Simulation summary

Q: What does PBE give for BaCaGa4O8 (#44)?
A: The V/N is 14.4 Å³/atom.
In the lab, BaCaGa4O8 (Imm2) shows a volume of 14.01 Å³/atom (293 K, diffraction).

Task: estimate the r²SCAN result for KY5Ag4O10 (P-3m1).
Answer: V/N 16.4 Å³/atom